Calculated properties

At the r2SCAN level, LiYScIr (F-43m) shows a volume of 19.2 Å³ per atom.

According to r2SCAN, Li$_6$TeO$_6$ (R-3, no. 148) has a volume of 9.6 Å³ per atom. As measured, it has a volume of 9.70 Å³/atom (diffraction).

According to r2SCAN, LiV$_3$O$_6$ (R3, no. 146) has a volume of 9.5 Å³ per atom.

At the r2SCAN level, BaPt$_4$Ge$_4$ (P4$_2$/nmc, no. 137) (spin-unpolarized) shows a volume of 19.3 Å³ per atom.

According to r2SCAN, ordered Cs$_{0.5}$Na$_{0.5}$VO$_3$ (C2/c, no. 15) has a volume of 16.7 Å³ per atom.

At the r²SCAN+D4 level, (SOCl2)(Cl2) (Cm) shows a volume of 28.6 Å³ per atom.

At the r²SCAN+rVV10 level, Cs$_3$BiCl$_6$ (P4$_2$/m, no. 84) shows a volume of 33.8 Å³ per atom. In the lab, Cs3BiCl6 (C2/c) shows a volume of 36.04 Å³/atom (diffraction).

According to PBE, MnPCl$_8$ (I-4, no. 82) has a volume of 67.4 Å³ per atom.

According to r2SCAN, Rb2AgScF6 (Fm-3m) has a volume of 17.1 Å³ per atom.

According to r2SCAN, LiBH4 (I-4) has a volume of 8.4 Å³ per atom.

According to r²SCAN+rVV10, Cs2CaSnTe4 (I-42m) has a volume of 40.5 Å³ per atom.

According to HSEsol, AgPN$_2$ (I-42d, no. 122) has a volume of 10.7 Å³ per atom.